Computed values

GGA-PBE gives GaSb-I (+1% [110] uniaxial strain) (remark: without LO-TO splitting) a highest-frequency Γ mode without LO–TO splitting of 209 cm⁻¹. As measured, unstrained GaSb (zinc blende, F-43m) has a highest zone-centre phonon of 225.6 cm⁻¹ (Raman scattering).
GGA-PBE gives orthorhombic KNbO3 an a of 3.983 Å, a lattice parameter b of 5.789 Å, a unit-cell edge length c of 5.823 Å, a calculated density of 4.452 g/cm^3, a mean NN distance of 2.077 Å and a shortest K–X distance (X in the first shell) of 2.762 Å. In the lab, it shows a = 3.971, b = 5.693, c = 5.713 Å (orthorhombic perovskite, ceramic, 300 K, Amm2 setting, X-ray diffraction, on the paper's own axes) and a density of 4.617 g/cm³ (orthorhombic).
GGA-PBE gives ordered Y5Ge1.5Si1.5 (space group P-62m) an a of 8.480 Å, a unit-cell edge length c of 6.405 Å, a calculated density of 4.958 g/cm^3, a mean NN distance of 2.954 Å, a shortest Ge–X distance (X in the first shell) of 2.921 Å and a longest Ge–X distance (X = first-shell neighbor) of 3.672 Å.
GGA-PBE gives Al1 As3 Ga2 (space group Cm) (ordering with Cm symmetry, 44% of pairs unlike) a computed band gap of 0.53 eV.
vdW-DF-C09 predicts that WMoO6 (space group Amm2) (+2.25% shear strain between [010] and [001]) has an energy relative to the unstrained structure of 1.321 meV atom⁻¹ and a stress in shear of 1.336 GPa.
PBEsol0 gives Cd2 Hg1 Se1 Te2 (space group P3m1) ((0001) biaxial strain, ε = +0.75%) a computed Eg (direct) of 0.940 eV.
MACE-MPA-0 (machine-learned potential) predicts that Ba3 Hf1 O9 Pb2 (space group P4/mmm) has a V/N of 15.9 A^3/atom.
SevenNet-0 (machine-learned potential) predicts that Pb3 S4 Sn1 (space group P4/mmm) has a C44 of 12.92 GPa, a polycrystalline Poisson's ratio ν (Hill average) of 0.307, a longitudinal acoustic velocity (polycrystalline average) of 3.422 km/s, a polycrystalline transverse sound velocity of 1.807 km/s and a θD^el of 201.6 K.